Al₂WTi₂ [C2/m, no. 12], +1.2% biaxial strain in the (001) plane by optB88-vdW → density of states within about 0.2 eV of the Fermi energy 0.762 states/eV per atom
Ga₂Pd₄Mg₃ [P3̄m1, no. 164], -2.4% biaxial strain in the (0001) plane by r2SCAN+SOC → density of states within about 0.2 eV of the Fermi energy 0.344 states/eV per atom, mean in-plane stress (negative in compression) -6.457 GPa
Hg₅Cu₄Mn [P4/mmm, no. 123], +1.2% biaxial strain in the (001) plane by PBEsol → density of states within about 0.2 eV of the Fermi energy 0.366 states/eV per atom, spin polarisation of the electronic states near the Fermi level -24.94 %, max. atomic spin moment ms 3.690 Bohr magnetons, mean in-plane stress (negative in compression) 0.446 GPa
Cd₃Se₂Te [P3̄m1, no. 164] by rev-vdW-DF2 → density of states within about 0.2 eV of the Fermi energy 0.266 states/eV per atom, Hill-averaged shear modulus GH 25.41 GPa, VRH-averaged elastic modulus E 66.71 GPa, Poisson's ratio νH in the Hill approximation 0.313, aggregate compressional wave velocity VP 3.662 km s⁻¹, polycrystalline shear wave velocity 1.912 km s⁻¹
InFe₂ [P3̄m1, no. 164] by WC → density of states within about 0.2 eV of the Fermi energy 0.506 states/eV per atom, average vF 4.864 10⁵ m/s, spin polarisation of the electronic states near the Fermi level -13.00 %, max. atomic spin moment ms 2.433 Bohr magnetons
PtCoLaSi₂ [P4/nmm, no. 129], no spin by HSE06 → density of states within about 0.2 eV of the Fermi energy 0.298 states/eV per atom
Fe3Pd [Immm] by LDA → density of states within about 0.2 eV of the Fermi energy 0.860 states/eV per atom, average vF 3.190 10⁵ m/s, spin polarisation of the electronic states near the Fermi level -56.55 %, max. atomic spin moment ms 2.673 Bohr magnetons
Al₂CuCo [I4/mmm, no. 139], -2% uniaxial strain along [110] by LAK → density of states within about 0.2 eV of the Fermi energy 0.470 states/eV per atom
4H-metallic silver, +2% uniaxial strain along [11-20], other dimensions held by PBEsol → density of states within about 0.2 eV of the Fermi energy 0.274 states/eV per atom, average vF 13.60 10⁵ m/s, elastic strain energy 2.831 meV/atom, uniaxial stress (tension positive) 2.814 GPa
Y6PdIn2 [P-62m] by HSE06 → density of states within about 0.2 eV of the Fermi energy 0.858 states/eV per atom
molybdenum triselenide [Cmcm, no. 63] by r2SCAN+rVV10 → density of states within about 0.2 eV of the Fermi energy 0.469 states/eV per atom
Co4CuAg [P4/mmm] by mBEEF → density of states within about 0.2 eV of the Fermi energy 0.802 states/eV per atom, spin polarisation of the electronic states near the Fermi level -67.22 %, max. atomic spin moment ms 1.884 Bohr magnetons
In₂Pd₄LaMg [R3̄m, no. 166] by mBEEF → density of states within about 0.2 eV of the Fermi energy 0.430 states/eV per atom
shandite-type Sn₂Co₃S₂, -0.5% biaxial strain in the (10-10) plane by PBEsol → density of states within about 0.2 eV of the Fermi energy 0.530 states/eV per atom, spin polarisation of the electronic states near the Fermi level 26.47 %, max. atomic spin moment ms 0.323 Bohr magnetons, elastic strain energy 0.603 meV/atom, mean in-plane stress (negative in compression) -1.185 GPa [experimental value: unstrained Sn2Co3S2 (rhombohedral shandite, R-3m): ordered moment = 0.3 μB (for Co, earlier transport measurements as cited)]
Cd3PdGa3Sn2 [P-62m] by r²SCAN (remark: doubtful) → density of states within about 0.2 eV of the Fermi energy 0.429 states/eV per atom
Ir₆MnMo [P6̄m2, no. 187] by vdW-DF-cx (remark: not the ground state) → density of states within about 0.2 eV of the Fermi energy 0.818 states/eV per atom, spin polarisation of the electronic states near the Fermi level 46.41 %, max. atomic spin moment ms 2.620 Bohr magnetons
Al₃Pd₂Hf₃ [P6̄2m, no. 189], -3% uniaxial strain along [1-100] by HSE06 → density of states within about 0.2 eV of the Fermi energy 0.416 states/eV per atom, elastic strain energy 5.905 meV/atom, uniaxial stress (tension positive) -3.462 GPa
Al₂NAs [Pmma, no. 51] by LDA → density of states within about 0.2 eV of the Fermi energy 0.021 states/eV per atom
CoPt2Cu3 [Pmmm] by PBEsol → density of states within about 0.2 eV of the Fermi energy 0.722 states/eV per atom, spin polarisation of the electronic states near the Fermi level -47.22 %, Hill-averaged shear modulus GH 79.89 GPa, VRH-averaged elastic modulus E 212.9 GPa, max. atomic spin moment ms 1.852 Bohr magnetons, orbital part of the moment on the most strongly magnetic element 0.023 Bohr magnetons
Ni₂Fe₃ [P4/mmm, no. 123], +1.6% uniaxial strain along [100] by LDA → density of states within about 0.2 eV of the Fermi energy 0.832 states/eV per atom, spin polarisation of the electronic states near the Fermi level -22.16 %, max. atomic spin moment ms 2.538 Bohr magnetons [experimental value: unstrained Fe0.6Ni0.4 (alloy, Fm-3m): ordered moment = 2.44 μB (polycrystal, for Fe, 298 K, disordered, neutron scattering)]
niobium(IV) oxide [I4₁/amd, no. 141] by r2SCAN+SOC → density of states within about 0.2 eV of the Fermi energy 0.240 states/eV per atom, energy relative to the I41/a phase 67.70 meV/atom
Sn₂NbTiAs₂ [P4mm, no. 99], +1.5% biaxial strain in the (001) plane by HSE06 → density of states within about 0.2 eV of the Fermi energy 0.225 states/eV per atom, elastic strain energy 7.590 meV/atom, mean in-plane stress (negative in compression) 4.016 GPa
ZnLaSi₂ [P2₁/m, no. 11], +0.75% uniaxial strain along [100] by PBEsol → density of states within about 0.2 eV of the Fermi energy 0.361 states/eV per atom, elastic strain energy 0.338 meV/atom, uniaxial stress (tension positive) 0.644 GPa
SnCu₆ [R3̄m, no. 166] by PBEsol → density of states within about 0.2 eV of the Fermi energy 0.295 states/eV per atom, second-order elastic constant C11 233.4 GPa, second-order elastic constant C12 109.9 GPa, second-order elastic constant C13 100.3 GPa, second-order elastic constant C33 195.4 GPa, second-order elastic constant C44 27.32 GPa